formula, space group, system, expt., functional, result
Pd2Si (dipalladium silicide), "P-62m, hexagonal", -1.5% uniaxial deformation along [11-20], -, DFT-r2SCAN, "density of states within about 0.2 eV of the Fermi level 0.205 states/eV per atom; energy relative to the unstrained cell 0.917 meV/atom; uniaxial stress, positive in tension -1.568 GPa"
Zr2Ta3NbN2, "P4mm, tetragonal", (001) in-plane biaxial strain of +1.6%, -, DFT-r2SCAN, strain normal to the (001) plane -1.378 %
SrOsF6, "R-3m, rhombohedral", -, -, SCAN+rVV10, largest spin moment on one atom 1.613 μB
Nb6NiPt, Pm-3, -, -, r2SCAN+rVV10, density of states within about 0.2 eV of the Fermi level 1.090 states/eV per atom
CsCdZn3As3, "Pmm2, orthorhombic", -, -, DFT-HSE06, onset of strong absorption (10 per μm) 2.363 eV; reflectance at 589 nm 33.97 %; refractive index at 589 nm 3.772; extinction coefficient at 589 nm 0.278; refractive index at 193 nm 1.141; extinction coefficient at 193 nm 2.333
SnO (tin(II) oxide), "Pmn2_1, orthorhombic", (100) in-plane biaxial strain of -1.5%, -, HSE06+D3(BJ), mean electron mass 0.29 m_e
Ba2Ti13O22, "Cmce, orthorhombic", -, "a = 11.671, b = 10.061, c = 14.12 Å (diffraction, on the paper's own axes)", DFT-r2SCAN, lattice constant a 11.64 Å; lattice constant b 9.982 Å; lattice constant c 14.09 Å; density 5.067 g/cm³; mean distance to the nearest neighbour 2.038 Å
Ti5MoFe6, "Immm, orthorhombic", +1.2% uniaxial deformation along [100], -, DFT-PBEsol, lattice constant a 4.183 Å; lattice constant b 5.822 Å; lattice constant c 12.33 Å; density 7.416 g/cm³; mean distance to the nearest neighbour 2.513 Å; shortest distance from Fe to its first shell of neighbours 2.511 Å